PBEsol run on InBi (P4/nmm), -2.4% biaxial strain in the (100) plane finished: mean atomic volume = 28.7 Å3/atom [measured: unstrained InBi (P4/nmm): volume 29.88 Å³/atom (diffraction)]
WC run on Ag2HgSiSe3Te (Cm) finished: computed electronic band gap = 0.00 eV
r²SCAN run on CoIn4 (Im-3m) finished: net spin moment = 0.27 μB/atom
HSE06 run on CrAu4 (I4/m), spins parallel finished: computed electronic band gap = 0.00 eV